Q: What does HISS give for La5ScIn2N2 (I4/mmm)?
A: The polycrystalline shear wave velocity is 2.813 km/s and the Debye temperature from elastic constants is 315.2 K.

Task: estimate the PBEsol result for Zn3MgSTe3 (#25).
Answer: polycrystalline shear wave velocity 2.092 km/s and Debye temperature from elastic constants 233.5 K

Task: estimate the SevenNet-l3i5 (machine-learned potential) result for W4Nb3Mo (Cm).
Answer: polycrystalline shear wave velocity 2.091 km/s and Debye temperature from elastic constants 274.7 K

Q: What does PBEsol give for CaCu2SiSe2Te2 (C2) (remark: doubtful: it relaxed to a cell whose proportions differ from the given one's by over 8%)?
A: The polycrystalline shear wave velocity is 1.745 km/s and the Debye temperature from elastic constants is 201.8 K.

Task: estimate the r2SCAN result for GaNaSeTe (#24).
Answer: polycrystalline shear wave velocity 1.494 km/s and Debye temperature from elastic constants 161.3 K

Task: estimate the PBEsol result for Cd4As5P3 (P2).
Answer: polycrystalline shear wave velocity 2.069 km/s and Debye temperature from elastic constants 239.9 K

Q: What does revPBE0 give for CdZn3SSeTe2 (#8)?
A: The polycrystalline shear wave velocity is 2.118 km/s and the Debye temperature from elastic constants is 234.9 K.

Task: estimate the PBEsol result for Al3As2Sb (#156).
Answer: polycrystalline shear wave velocity 2.931 km/s and Debye temperature from elastic constants 332.6 K

Task: estimate the HSE06 result for La2H2Te2SeS (#6).
Answer: polycrystalline shear wave velocity 1.776 km/s and Debye temperature from elastic constants 195.5 K

Task: estimate the PBEsol result for Au2Rb2SeS3 (#38).
Answer: polycrystalline shear wave velocity 1.481 km/s and Debye temperature from elastic constants 164.4 K

Q: What does r2SCAN give for LiVO3 (Cm)?
A: The polycrystalline shear wave velocity is 2.329 km/s and the Debye temperature from elastic constants is 315.7 K.

Q: What does PBEsol give for InTl3Ba4As4 (#8)?
A: The polycrystalline shear wave velocity is 1.740 km/s and the Debye temperature from elastic constants is 180.3 K.

Task: estimate the PBEsol result for CsCl-type RbI (#221).
Answer: polycrystalline shear wave velocity 1.352 km/s and Debye temperature from elastic constants 129.4 K
Experiment gives RbI (Fm-3m) a transverse speed of sound of 1.198 km/s (298 K). Experiment gives RbI (NaCl type, Fm-3m) a Debye temperature of 106 K (calorimetric).

Q: What does HSE06 give for Ga2Mn2La (#139) (remark: not the ground state)?
A: The polycrystalline shear wave velocity is 2.714 km/s and the Debye temperature from elastic constants is 321.0 K.

Q: What does PBEsol give for SnCo2Fe8Ge (#139)?
A: The polycrystalline shear wave velocity is 2.978 km/s and the Debye temperature from elastic constants is 437.6 K.

Task: estimate the SevenNet-0 (machine-learned potential) result for W5Cr4V3 (#44).
Answer: polycrystalline shear wave velocity 1.829 km/s and Debye temperature from elastic constants 256.6 K

Q: What does HSE06 give for AgY (#63)?
A: The polycrystalline shear wave velocity is 1.463 km/s and the Debye temperature from elastic constants is 168.6 K.

Task: estimate the PET-OMAD-S (machine-learned potential) result for Ca2SrAs2P (#38).
Answer: polycrystalline shear wave velocity 2.719 km/s and Debye temperature from elastic constants 303.0 K

Q: What does PBEsol give for Sr4Br3Cl5 (Pm)?
A: The polycrystalline shear wave velocity is 1.733 km/s and the Debye temperature from elastic constants is 183.1 K.

Q: What does PBEsol give for Ga2CaS2Se2 (#66)?
A: The polycrystalline shear wave velocity is 2.405 km/s and the Debye temperature from elastic constants is 279.9 K.

Task: estimate the PBEsol result for Cu3Pt (#47).
Answer: polycrystalline shear wave velocity 2.215 km/s and Debye temperature from elastic constants 320.5 K

Q: What does HSE06 give for CuPt2Nb (#47)?
A: The polycrystalline shear wave velocity is 2.573 km/s and the Debye temperature from elastic constants is 349.0 K.

Task: estimate the HSE06 result for CuNiRuNb (#47).
Answer: polycrystalline shear wave velocity 3.219 km/s and Debye temperature from elastic constants 454.0 K

Task: estimate the SevenNet-l3i5 (machine-learned potential) result for NiRuCoSc3 (#139).
Answer: polycrystalline shear wave velocity 2.435 km/s and Debye temperature from elastic constants 324.2 K

Q: What does EAM (force field) give for Al2Ti5Mg (#65)?
A: The polycrystalline shear wave velocity is 2.344 km/s and the Debye temperature from elastic constants is 298.1 K.

Task: estimate the MACE-MPA-0 (machine-learned potential) result for Al2Ag2SO3 (#7).
Answer: polycrystalline shear wave velocity 2.237 km/s and Debye temperature from elastic constants 303.7 K

Q: What does SevenNet-0 (machine-learned potential) give for Ti6MoWCo4 (I4/mmm)?
A: The polycrystalline shear wave velocity is 1.346 km/s and the Debye temperature from elastic constants is 189.2 K.

Q: What does SevenNet-l3i5+D3(BJ) (machine-learned potential) give for Sr4ZnCdBi4 (Cm) (remark: doubtful: it relaxed to a cell whose proportions differ from the given one's by over 8%)?
A: The polycrystalline shear wave velocity is 1.352 km/s and the Debye temperature from elastic constants is 140.6 K.

Q: What does PBEsol give for Mg2Si2PSb3 (#5)?
A: The polycrystalline shear wave velocity is 2.361 km/s and the Debye temperature from elastic constants is 261.7 K.

Task: estimate the PBEsol result for In3P2As (#25).
Answer: polycrystalline shear wave velocity 2.445 km/s and Debye temperature from elastic constants 273.3 K

Task: estimate the r2SCAN result for PtNi3Nb2 (#5).
Answer: polycrystalline shear wave velocity 2.526 km/s and Debye temperature from elastic constants 354.0 K

Q: What does PBEsol give for Sn2PbSi5 (Cm)?
A: The polycrystalline shear wave velocity is 2.814 km/s and the Debye temperature from elastic constants is 316.3 K.